Simulation summary

formula; space group; system; functional; result; experiment
MoSeTe; P-6m2; -; rev-vdW-DF2; "lattice parameter along the a axis 3.422 Å; unit-cell edge length c 13.59 Å; crystal density 7.287 g/cm³; mean nearest-neighbour distance 2.642 Å"; -
CoMnB2; Pmn2_1; +2.4% [001] uniaxial strain, lateral dimensions fixed; PBE; "density of states N(E) averaged over approximately E_F ± 0.2 eV 0.509 states/eV per atom; spin polarisation near the Fermi level -48.48 %; largest local spin magnetic moment μ_spin 1.861 Bohr magnetons; elastic strain energy 6.435 meV/atom; uniaxial stress σ (positive in tension) 10.54 GPa"; -
zinc-blende GaAs; F-43m; -; PBE+D3(BJ); atomic volume 23.1 Å³/atom; volume 22.59 Å³/atom (diffraction)
cubic perovskite VSrO3; -; magnetic moments reversed on every other (110) plane; PBE; "crystal density 5.371 g/cm³; mean nearest-neighbour distance 2.091 Å"; -
Zr2Si4CGe5; P3m1; -; PBEsol; atomic volume 19.3 Å³/atom; -
TiPBr; -; two-dimensional structure, uniaxially strained in-plane by -1.5%, normal to a shortest lattice vector; optB88-vdW; work function 5.54 eV; -
AlScLa2O6; P4/mmm; -; PBEsol; effective mass of electrons 0.55 m0; -
Ti2SeS; Imm2; -; LDA; atomic volume 15.0 Å³/atom; -